Formula	Symmetry	Case	Method	Result	measured
Ba₂Cu₃O₄Cl₂	I4/mmm, tetragonal	-	B3LYP	spin magnetic moment μ_S on the copper atom 0.69 Bohr magnetons	ordered moment = 0.58 μB (for Cu, 5 K, neutron powder diffraction)
hexagonal Na₃Sb	-	at the r2SCAN+rVV10 geometry	r2SCAN+rVV10 with independent particles and HSE06's gap, where absorption reaches 1 per μm	calculated optical band gap 1.12 eV	band gap = 1.1 eV (hexagonal, Na3As type, n-type)
Bi2Fe4O9	Pbam	-	vdW-DF2	unit-cell parameter a 8.162 Å; lattice constant b 8.746 Å; c-axis lattice parameter 6.168 Å	a = 7.975, b = 8.441, c = 6.004 Å (orthorhombic Pbam, 200 K, neutron powder diffraction, on the paper's own axes)
K2Mo2O7	P-1	-	BLYP	ion-clamped dielectric constant 3.06	-
L10 FePt	-	-	GGA-PBEsol	longitudinal velocity of sound 4.95 km s⁻¹; shear wave velocity 2.71 km s⁻¹; Debye temp. 376 K	FePt (L1_0, P4/mmm): Debye temperature = 340 K (correlated Debye model)
In(OH)₃	R3̄, rhombohedral	based on the r2SCAN crystal structure	G0W0 from r2SCAN, plus r2SCAN's shift by spin-orbit coupling	calculated energy band gap 5.6 eV	In(OH)3 (Im-3): band gap = 5.15 eV
AuCl3	P21/c	-	PET-MAD (a learned potential that was trained on r2SCAN), at its own relaxed structure and not DFT's	formation energy from the elements -0.4 eV/atom	formation enthalpy = -28.1 kcal/mol (298 K)
alpha-quartz GeO₂	-	-	rev-vdW-DF2	calculated energy band gap 3.2 eV	band gap = 6.6 eV (hexagonal, quartz type)
cubic TiH₂	-	-	HSE	formation energy from the elements -0.5 eV/atom	formation enthalpy = -144.4 kJ/mol, or -0.4987 eV/atom (powder, experimental value quoted from a compilation)
tarapacaite (K₂CrO₄)	-	-	MS2	volume 17 Å³/atom	volume = 16.84 Å³/atom (diffraction)
perovskite KMgF₃	-	-	HSEsol	ion-clamped dielectric constant 2.01	electronic permittivity = 2.04 (cubic perovskite)
scheelite-type NaIO₄	-	-	r2SCAN+D3	ion-clamped dielectric constant 3.04	-